First-principles data

PBEsol predicts that B2 ScRu (space group Pm-3m) has an atomic volume of 15.9 Å^3/atom. As measured, it has a volume of 16.43 Å³/atom (diffraction).
PBEsol gives BaTi2Sb2S (space group P4/mmm) (+0.8% uniaxial strain along [001]) an atomic volume of 23.8 Å^3/atom.
PBE gives HfTi3MoN5 (space group R3m) an atomic volume of 10.1 Å^3/atom.
PBEsol predicts that BaSrTi2O6 (space group P4/mmm) (-2.4% uniaxial strain along [100]) has an atomic volume of 12.0 Å^3/atom.
PET-OMat-S (machine-learned potential) predicts that InGaN2 (space group R-3m) has an atomic volume of 11.4 Å^3/atom.
optB88-vdW gives Cs2SBrF6 (space group Fm-3m) an atomic volume of 20.8 Å^3/atom.
GFN1-xTB (tight binding) predicts that GeSi3C4 (space group Pmm2) (-1% biaxial strain in the (001) plane) (remark: doubtful: it relaxed to a cell whose proportions differ from the given one's by over 8%) has an atomic volume of 12.0 Å^3/atom.
MACE-MPA-0 (machine-learned potential) gives Ru3NiCuAl3 (space group Amm2) an atomic volume of 13.1 Å^3/atom.
MACE-MPA-0 (machine-learned potential) gives Rb4FeSbCl12 (space group P4/mmm) (-2% biaxial strain in the (001) plane) an atomic volume of 30.5 Å^3/atom.
PBEsol predicts that chalcopyrite CdSnSb2 (+1.5% biaxial strain in the (001) plane) has an atomic volume of 34.3 Å^3/atom.
PET-MAD-S 1.6 (machine-learned potential) gives Tl2ZnZrS4 (space group C2/m) (+3% biaxial strain in the (001) plane) an atomic volume of 24.1 Å^3/atom.
PBEsol predicts that AgAl4 (space group P-6m2) (-1% biaxial strain in the (11-20) plane) has an atomic volume of 16.2 Å^3/atom.
PBEsol predicts that spinel In2CdSe4 (space group Fd-3m) has an atomic volume of 26.3 Å^3/atom.
PBE+D3(BJ) gives Zr2SSe3 (space group P-3m1) an atomic volume of 23.6 Å^3/atom.
PBEsol gives AlB2-type ZrB2 (space group P6/mmm) an atomic volume of 10.1 Å^3/atom. In experiments on it, the volume is 10.18 Å³/atom (diffraction).
PET-OMat-S (machine-learned potential) predicts that WTeMo2O12 (space group P4) has an atomic volume of 13.7 Å^3/atom.
PBEsol gives Na2GeWSe6 (space group R3) an atomic volume of 25.0 Å^3/atom.
r2SCAN predicts that La2SSe2 (space group P-6m2) (+1.2% biaxial strain in the (10-10) plane) has an atomic volume of 35.3 Å^3/atom.
PBE gives WMoO6 (space group P4/mmm) (at 15 GPa) an atomic volume of 13.3 Å^3/atom.
PET-MAD-S 1.6 (machine-learned potential) gives Ta2WMo2 (space group C2/m) (+1% biaxial strain in the (001) plane) an atomic volume of 16.8 Å^3/atom.
SevenNet-l3i5 (machine-learned potential) gives RuPtCu2Al8 (space group C2) an atomic volume of 15.5 Å^3/atom.
PBEsol predicts that Si3C2Ge (space group Cmc21) (at 16 GPa) has an atomic volume of 11.9 Å^3/atom.
PBEsol predicts that K2AuMnF6 (space group Fm-3m) has an atomic volume of 15.8 Å^3/atom.
EAM (force field) predicts that TaWMo2 (space group P2/m) (-2% biaxial strain in the (001) plane) has an atomic volume of 15.9 Å^3/atom.